- AsGeW (110) (#12): DFT (r2SCAN) surface formation energy 1.6 J m-2
- PbMg24Zn4Ni3O32 (I4/mmm), (101) surface: r2SCAN+U surface formation energy 1.2 J m-2
- ordered Zr0.5Ti1.5As (110) (#107): DFT (r2SCAN) E_vac − E_F 3.8 eV
- Al2ZnZr (#123), no spin: DFT (r2SCAN) heat of formation -0.5 eV per atom
- N4NbZr4 (#87): DFT (r2SCAN) bulk elastic modulus 236 GPa
- Mg3MoO6 (#146): r2SCAN+rVV10 modulus of elasticity in shear 82 GPa, Young's modulus (Y) 209 GPa
- BaO8V4 (#12): hybrid DFT (HSE06) calculated E_g (direct) 1.92 eV, theoretical density 4.12 g/cm³, energy above the convex hull of competing phases 79 meV per atom
- CaGeO3 wollastonite (#2), N at the O position (NO): r2SCAN, against HSE06's band edges energy depth of the deepest N-related level 2.60 eV, E_A − E_V 2.82 eV
- Nb6Zn7 (11-26) (#166): DFT (r2SCAN) surface formation energy 2.2 J m-2
- Co4O9Ta2 (#165), neutral O vacancy defect (VO): DFT (r2SCAN) vacancy-induced Δμ_tot 2 Bohr magnetons
- Al2O4Zn spinel: r2SCAN+rVV10 average volume per atom 9 Å³/atom; vs experiment: volume 9.46 Å³/atom (diffraction)
- Ga7WSi8O28 (P1): DFT (r2SCAN) average volume per atom 11 Å³/atom
- OPbPr2 (#129): hybrid DFT (HSE06) (remark: 4f levels left out) calculated energy band gap 0.0 eV
- Dy2Ge4Ta3 (011) (#62): DFT (r2SCAN) surface formation energy 1.9 J m-2
- Ca3Al2O6 (R3c): DFT (r2SCAN) bulk elastic modulus 104 GPa
- ordered Hf0.5Ti0.5Pd3 (#194), O interstitial defect (O(i)): MS2 relaxation volume of one O interstitial 10.4 Å^3, change in total magnetization of the cell upon insertion of one O atom 0.00 Bohr magnetons
- Fe12Rh (13-41) (#148): DFT (r2SCAN) E_vac − E_F 4.8 eV
- Si3Ti3V2 (#193): DFT (r2SCAN) modulus of elasticity in shear 109 GPa, Young's modulus (Y) 267 GPa
- CuSbTe (20-1) (#12): r2SCAN+rVV10 surface formation energy 0.3 J m-2
- BaLi3Mg (#63): r2SCAN+rVV10 heat of formation 0.0 eV per atom
- ordered Ba0.5Sr0.5O (#123): DFT (r2SCAN) bulk elastic modulus 83 GPa
- BiO4Te (#9): HSE06+D3 calculated E_g (direct) 4.04 eV, calculated fundamental gap including spin–orbit effects 3.77 eV, theoretical density 8.20 g/cm³, energy above the convex hull of competing phases -14 meV per atom
- KO3RbTe (#147): hybrid DFT (HSE06) calculated energy band gap 4.8 eV
- O8SnTi3 (#3): DFT (r2SCAN) energy of the self-trapped hole level above the valence band maximum 1.72 eV, self-trapped hole (STH) binding energy 0.57 eV, depth of the small hole polaron state localised on oxygen 1.72 eV